Calculated properties

crystal	space group	case	functional	remark	maximum zone-center phonon frequency (no LO-TO splitting) [cm⁻¹]	measured
chalcostibite CuSbS2	Pnma	+3.6% uniaxial strain along [100], other dimensions held	HSE06 hybrid DFT	without LO-TO splitting	342	CuSbS2 (chalcostibite, Pnma): highest zone-centre phonon = 335 cm⁻¹ (film, Raman)